Simulation summary

As measured, bulk InPb (phase not stated) has a band gap of 0 eV (a metal, no gap). GGA-PBEsol predicts that the (0 1 0) face of InPb [C2/m] (film thickness 13.7 Å) has a calculated band-gap energy of 0.00 eV.

vdW-DF predicts that the (0 1 0) face of GeSnO<sub>4</sub> [Cmmm] (film thickness 13.3 Å) (remark: doubtful: it includes the strain energy of another functional's geometry) has a surface energy γ of 0.94 J m⁻².

vdW-DF-C09 predicts that Bi substituting for Te in WMoSe2Te2 [P-6m2] (under +1.2% of biaxial strain in the (0001) plane, 12.5% Bi) (remark: doubtful) has a total magnetic moment per cell of 0.388 μB and a highest spin moment of any atom of 0.057 μB.

MS2 gives the (11-20) face of In<sub>3</sub>PAsSb [P3m1] (film thickness 4.3 Å) a calculated smallest direct gap of 1.797 eV.

GGA-PBEsol gives MgSiO<sub>3</sub> [C2/m] a harmonic mean of the directional hole effective masses of 2.485 m_e and a highest Gamma-point phonon wavenumber of the calculated cell of 1026 cm-1.

GFN1-xTB (tight binding) gives a phosphorus atom occupying a sulfur lattice site (P<sub>S</sub>) (site 6 of 7) in NbMo<sub>3</sub>S<sub>7</sub>Se [P3m1] (1 in every 21 substituted) (remark: doubtful: it relaxed to a cell whose proportions differ from the given one's by over 8%) a N(E) within ~0.4 eV of E<sub>F</sub> of 0.361 states/eV per atom.

HSE predicts that a sheet of GeS has a calculated largest gap near E<sub>F</sub> of 1.873 eV and a calculated HOMO-LUMO gap of 1.873 eV.

Experiment gives the (001) surface of Cu (Fm-3m) a work function of 4.59 eV (fcc, single crystal, (001) face). r²SCAN predicts that the (0 0 1) face of Cu (film thickness 8.9 Å) has an electron work function of 4.43 eV.

GGA-PBEsol predicts that an antimony atom occupying a silicon lattice site (Sb<sub>Si</sub>) (next to 1 Co and 3 Ni) in Co<sub>2</sub>NiSi<sub>6</sub> [P-3m1] (1 in every 24 substituted) has a substitutional energy of 1.85 eV.

As measured, Ta2O5 (Pmmm) has a volume of 12.73 Å³/atom (diffraction). GGA-PBEsol gives Ta<sub>2</sub>O<sub>5</sub> [Pmmn] a mean atomic volume of 13.8 Å³ per atom.

Experiment gives bulk GeSe (orthorhombic) a band gap of 1.2 eV (approximate value). r²SCAN predicts that the (11-20) surface of rhombohedral GeSe [R3m] (21.5 Å film) has a calculated band-gap energy of 0.52 eV.

rev-vdW-DF2 gives a two-dimensional crystal of Fe<sub>2</sub>SSe [P4mm] (1 monolayer) a N(E) within ~0.2 eV of E<sub>F</sub> of 0.603 states/eV per atom.

GGA-PBEsol gives Sn3PbSe4 [Pm-3m] a mass density of 6.811 g/cm³, an average nearest-neighbor distance of 2.992 Å, an a-axis lattice constant of 5.985 Å, an average distance between Pb and its 6 nearest neighbours of 2.992 Å and an average distance between Sn and its 6 nearest neighbours of 2.992 Å.

MACE-MPA-0 (machine-learned potential) gives the (10-10) face of Ta<sub>5</sub>NbN<sub>6</sub> [P-62m] (film thickness 13.5 Å) a surface energy γ of 2.36 J m⁻².

LDA gives the (1 1 0) face of RuNi [P4/mmm] (film thickness 9.1 Å) (remark: doubtful: it includes the strain energy of another functional's geometry) a surface energy γ of 3.11 J m⁻².

r²SCAN predicts that a (110)-oriented film of EuO (slab thickness of about 9 Å) has a magnetic moment of 3.50 μB per atom.

GGA-PBEsol predicts that PdSeS [P2<sub>1</sub>/c] (remark: doubtful) has an arithmetic mean of the Voigt and Reuss shear moduli of 21.21 GPa, a polycrystalline Young's modulus (Hill) of 54.00 GPa, a ν<sub>VRH</sub> of 0.273, a polycrystalline longitudinal sound velocity of 3.379 km/s, a transverse sound velocity v<sub>t</sub> of the polycrystalline aggregate of 1.889 km/s and a Debye temperature derived from elastic moduli of 229.7 K.

GGA-PBEsol gives a germanium atom occupying an arsenic lattice site (Ge<sub>As</sub>) in TlBPAs [R3m] (doped with 14.3% germanium) a N(E) within ~0.4 eV of E<sub>F</sub> of 0.179 states/eV per atom.

GGA-PBEsol predicts that Cr<sub>4</sub>MoW<sub>3</sub>N<sub>8</sub> [P-3m1] (remark: doubtful) has a N(E) within ~0.4 eV of E<sub>F</sub> of 0.642 states/eV per atom.

HSE06@PBE gives a two-dimensional crystal of AlBr<sub>3</sub> [C2/m] (3-layer) a calculated smallest direct gap of 4.990 eV.

GGA-PBEsol gives the (11-20) surface of Sc2In [P63/mmc] (5.0 Å film) a N(E) within ~0.2 eV of E<sub>F</sub> of 1.880 states/eV per atom.

GGA-PBEsol predicts that the (100) surface of Ni3Sn2 [Pnma] (7.1 Å film) has an average nearest-neighbor distance of 2.502 Å, a geometric slab thickness excluding atomic radii of 6.141 Å and a shortest interatomic distance d<sub>min</sub> of 2.398 Å.

PBE+D3(BJ) gives AsNbO<sub>4</sub> [Pmn2<sub>1</sub>] a mean atomic volume of 14.8 Å³ per atom.

LDA predicts that RbSbF<sub>6</sub> [R-3] (remark: doubtful: it includes the strain energy of another functional's geometry) has a formation enthalpy of -2.56 eV atom⁻¹.